First-principles data

r²SCAN gives fluorite-type nickel disilicide an electronic density of states near the Fermi level (within about 0.2 eV) of 0.271 states/eV per atom, an average band velocity magnitude at EF of 6.652 10⁵ m/s, an isotropically averaged Drude plasma energy of 5.314 eV and a ρ0λ averaged over transport directions of 13.94 10⁻¹⁶ Ω m². In experiments on NiSi2 (Fm-3m), the plasma energy is 4.6 eV (Drude fit to optical constants).
PBE predicts that ZrS (P4/nmm) has an average volume per atom of 18.0 A^3/atom. Experimentally, it has a volume of 19.88 Å³/atom (diffraction).